DFT results

Compound	Symmetry	System	experimental value	Functional	Result
Li4CrNi3O8	R-3m	-	-	PBE+U	unit-cell edge length a 5.840 Å; lattice parameter c 14.34 Å
zinc metasilicate (ZnSiO3)	C2/m, #12	-0.8% isotropic strain within the (010) plane	unstrained ZnSiO3 (C2/c): volume 11.05 Å³/atom (diffraction)	vdW-DF2	volume 10.2 A^3/atom